monoclinic arsenic telluride by r2SCAN+D3(BJ) → V/N 29.1 Å³ per atom [experiment: volume = 28.35 Å³/atom (300 K, diffraction)]
Y3Sc2In2N7 (space group I4/mmm) by DFT-PBEsol → V/N 13.0 Å³ per atom
TiGeO4 (space group F-43m) by rigid-ion Morse (force field) → V/N 22.0 Å³ per atom
Cu4Si (space group I4/m), +2.25% uniaxial strain along [001] by r2SCAN+rVV10 → V/N 11.5 Å³ per atom
NaPtPS4 (space group I4/mcm) by DFT-r2SCAN → V/N 23.8 Å³ per atom
Hf3MoZr2C2N4 (space group Amm2) by DFT-r2SCAN → V/N 11.9 Å³ per atom
AuCu3 (space group Pmmm) by EAM (force field) → V/N 13.3 Å³ per atom [experiment: AuCu3 (Pm-3m): volume = 13.08 Å³/atom (diffraction)]
RhTeS2 (space group C2/m), +0.8% isotropic strain within the (001) plane by DFT-r2SCAN → V/N 21.4 Å³ per atom
Ta5NbSi2 (space group P-4m2) by DFT-r2SCAN → V/N 16.6 Å³ per atom
Gd2CoIr5Pt4 (space group Immm) by DFT-PBEsol → V/N 16.9 Å³ per atom
V6Cu3Ag (space group Amm2) by PET-OMat-S (machine-learned potential) → V/N 13.5 Å³ per atom
HfMo2N (space group P4/nmm) by DFT-r2SCAN → V/N 13.8 Å³ per atom
aluminum (Al) (space group P6/mmm) by DFT-r2SCAN → V/N 16.5 Å³ per atom [experiment: Al (Fm-3m): volume = 16.41 Å³/atom (diffraction)]
CdAlGaSe3Te (space group P1) by DFT-r2SCAN → V/N 27.9 Å³ per atom
In3AlP3Sb (space group Pmm2) by vdW-DF2 → V/N 29.2 Å³ per atom
Ag2Zn (space group I4/mmm), +2.4% isotropic strain within the (100) plane by DFT-PBEsol → V/N 15.9 Å³ per atom
V5Pd (space group Cmmm), -0.75% uniaxial deformation along [001] by MS-B86bl → V/N 13.5 Å³ per atom
tungsten triselenide (WSe3) (space group Pm-3m) by DFT (LDA) → V/N 28.8 Å³ per atom
Ta3Nb3C4 (space group Amm2) by r2SCAN+SOC → V/N 12.1 Å³ per atom
strontium digallide (SrGa2) (space group I41/amd) by DFT-PBEsol → V/N 24.4 Å³ per atom
Cu3Si (space group Pm-3m) by DFT-PBEsol → V/N 11.5 Å³ per atom
TaPd (space group P4/nmm), -1.5% biaxial strain in the (001) plane by DFT-PBEsol → V/N 15.9 Å³ per atom
Ga2SbB2P5 (space group Cm) by r2SCANh+SOC → V/N 19.3 Å³ per atom
Y2PdAg (space group P4/mmm) by MS1 → V/N 22.7 Å³ per atom